Calculated properties

| Crystal | Space group | Functional | Remark | Mean atomic volume [Å³ per atom] | lab value |
|---|---|---|---|---|---|
| rhombohedral La2Au4AgIn | R-3m | MACE-MPA-0 (machine-learned potential) | doubtful: it relaxed to a cell whose proportions differ from the given one's by over 8% | 23.7 | - |
| trigonal Sn2Pb3Si3 | P3m1 | MACE-MPA-0 (machine-learned potential) | - | 31.3 | - |
| orthorhombic lanthanum gallate | Imma | SevenNet-l3i5 (machine-learned potential) | - | 12.2 | LaGaO3 (Pnma): volume 11.78 Å³/atom (diffraction) |
| CuC6 | P6/mmm | GGA-PBEsol | - | 8.7 | - |